DFT results

Task: estimate the DFT (PBEsol) result for Si<sub>2</sub>CGe (space group Pmc2<sub>1</sub>).
Answer: cell volume per atom 15.0 A^3/atom

Q: What does r2SCAN meta-GGA give for Na<sub>2</sub>LiRhH<sub>6</sub> (space group Fm-3m)?
A: The cell volume per atom is 9.3 A^3/atom.

Task: estimate the MACE-MPA-0 (machine-learned potential) result for Pd3AuSn (space group C2/c).
Answer: cell volume per atom 16.9 A^3/atom

Task: estimate the r2SCAN meta-GGA result for Ni<sub>2</sub>AgAl<sub>3</sub> (space group P4/mmm).
Answer: cell volume per atom 13.2 A^3/atom

Q: What does DFT-LDA give for Ca<sub>3</sub>Cu<sub>7</sub>Zn<sub>2</sub> (space group R-3m)?
A: The cell volume per atom is 15.1 A^3/atom.

Q: What does DFT (PBEsol) give for AuCuIn<sub>2</sub>Te<sub>4</sub> (space group C2)?
A: The cell volume per atom is 31.1 A^3/atom.

Q: What does N12 give for BaSr<sub>3</sub>O<sub>3</sub> (space group R3m)?
A: The cell volume per atom is 27.1 A^3/atom.

Task: estimate the OFR2 result for TiHf<sub>6</sub>Zr<sub>2</sub> (space group Amm2).
Answer: cell volume per atom 21.2 A^3/atom

Q: What does HSE06 hybrid DFT give for Sc<sub>3</sub>Zn<sub>4</sub>SnSi (space group P-6)?
A: The cell volume per atom is 18.0 A^3/atom.

Q: What does MACE-MPA-0 (machine-learned potential) give for MoInO4 (space group C2/c)?
A: The cell volume per atom is 12.2 A^3/atom.

Task: estimate the r²SCAN+rVV10 result for CoPtSe4 (space group C2/m).
Answer: cell volume per atom 19.2 A^3/atom

Q: What does r²SCAN+D3(BJ)-ATM give for FrSeO<sub>2</sub>F (space group P2<sub>1</sub>/m)?
A: The cell volume per atom is 23.5 A^3/atom.

Task: estimate the r2SCAN meta-GGA result for ZrPd<sub>2</sub>Al<sub>5</sub> (space group I4/mmm).
Answer: cell volume per atom 15.8 A^3/atom

Q: What does DFT (PBEsol) give for Ta<sub>3</sub>VO<sub>10</sub> (space group P1)?
A: The cell volume per atom is 11.6 A^3/atom.

Task: estimate the DFT (PBEsol) result for HfFeGe (space group I4/mmm).
Answer: cell volume per atom 15.3 A^3/atom

Q: What does r²SCAN+D3(BJ)-ATM give for ZrP2O6F2 (space group P-3m1)?
A: The cell volume per atom is 13.8 A^3/atom.

Task: estimate the DFT (PBEsol) result for TaAu<sub>5</sub> (space group P-62m).
Answer: cell volume per atom 16.9 A^3/atom

Q: What does HSE06 hybrid DFT give for Be6Mn8Si6O24SeS (space group P23) (remark: not the ground state)?
A: The cell volume per atom is 12.5 A^3/atom.

Task: estimate the DFT (PBEsol) result for BaAuZnIn (space group R3m).
Answer: cell volume per atom 26.9 A^3/atom

Q: What does PET-OMat-S (machine-learned potential) give for RbMnCl<sub>3</sub> (space group P4/mbm) (remark: not the ground state)?
A: The cell volume per atom is 26.4 A^3/atom.

Task: estimate the DFT (PBEsol) result for HfTiNi<sub>2</sub>Si<sub>2</sub> (space group Pmn2<sub>1</sub>).
Answer: cell volume per atom 13.5 A^3/atom

Q: What does OFR2 give for MoPt3 (space group P63/mmc)?
A: The cell volume per atom is 15.1 A^3/atom.

Q: What does DFT (PBEsol) give for Ru<sub>2</sub>In<sub>3</sub>Pb (space group Fmmm)?
A: The cell volume per atom is 21.3 A^3/atom.

Task: estimate the DFT (PBEsol) result for YNbSi (space group P4/nmm).
Answer: cell volume per atom 20.2 A^3/atom

Q: What does HISS give for Zr<sub>3</sub>Ru<sub>3</sub>Ge<sub>2</sub>Si (space group P-62m)?
A: The cell volume per atom is 15.9 A^3/atom.

Task: estimate the DFT (PBEsol) result for ZnSnPSb (space group Cc).
Answer: cell volume per atom 26.3 A^3/atom

Task: estimate the PET-OMat-S (machine-learned potential) result for Co<sub>3</sub>IrAl<sub>4</sub> (space group Pmmm).
Answer: cell volume per atom 12.2 A^3/atom

Task: estimate the rSCAN result for ZnAl<sub>2</sub>SiAs<sub>4</sub> (space group I-42m).
Answer: cell volume per atom 22.2 A^3/atom

Q: What does PET-OMat-S+D3(BJ) (machine-learned potential) give for In<sub>3</sub>GaAs<sub>4</sub> (space group Amm2)?
A: The cell volume per atom is 28.7 A^3/atom.

Q: What does r2SCAN meta-GGA give for Li<sub>8</sub>Rh<sub>4</sub>Al<sub>3</sub>Ga (space group P-43m)?
A: The cell volume per atom is 13.2 A^3/atom.

Q: What does BEEF-vdW give for RuRhAl<sub>4</sub> (space group Cmmm)?
A: The cell volume per atom is 14.2 A^3/atom.

Q: What does PET-OMat-S (machine-learned potential) give for K<sub>2</sub>PuCl<sub>6</sub> (space group C2/m)?
A: The cell volume per atom is 33.9 A^3/atom.
In experiments on it, the volume is 31.14 Å³/atom (diffraction).